Simulation summary

According to PBE0@PBE, rhombohedral LiAgCl₂ (space group R3̄m, No. 166) (ε_[0001] = -2%, uniaxial) has a computed minimum direct band gap of 5.300 eV.
As measured, InAs (wurtzite, P63mc) has a band gap of 0.44 eV (nanostructure, 300 K, polarized photocurrent spectroscopy). According to B3PW91, wurtzite InAs (space group P63mc) (-1.5% biaxial strain in the (0001) plane) has a computed minimum direct band gap of 0.537 eV.
At the PBEsol level, SnSiO4 (space group F-43m) (on the lattice of GeSiO4) shows a computed minimum direct band gap of 4.300 eV.
At the PBEsol level, Sn2GeSi3N8 (space group Pm) (+0.75% biaxial strain in the (001) plane) shows a computed minimum direct band gap of 1.942 eV.
According to r2SCAN, trigonal ZrSiC₂ (space group P3m1, No. 156) has a computed minimum direct band gap of 1.130 eV.
In experiments on AlAs (F-43m), the smallest direct gap is 2.9 eV (zinc blende, photoresponse of surface barrier contact). According to PBE, zinc-blende AlAs (space group F4̄3m, No. 216) has a computed minimum direct band gap of 1.750 eV.
At the r²SCAN+D4 level, monoclinic CaMgCl₄ (space group C2/m, No. 12) shows a computed minimum direct band gap of 5.768 eV.
At the HSE06@PBE level, a free-standing 2D crystal of In₂Ga₂SSe₃ (ε_biax = -0.75% in plane) shows a computed minimum direct band gap of 2.774 eV.
According to HSE06@PBE, monoclinic ordered NaCl₀.₆I₀.₄ (space group C2/m, No. 12) (-0.5% (001) biaxial strain) has a computed minimum direct band gap of 4.417 eV.
According to HSEsol, a sheet of BiSbSe3 has a computed minimum direct band gap of 1.319 eV.
According to HSE06@PBE, dolomite (CaMgC₂O₆) (-2.4% (0001) biaxial strain) has a computed minimum direct band gap of 7.668 eV.
At the PBE0@PBE level, monoclinic YGa₅N₆ (space group Cm, No. 8) shows a computed minimum direct band gap of 3.650 eV.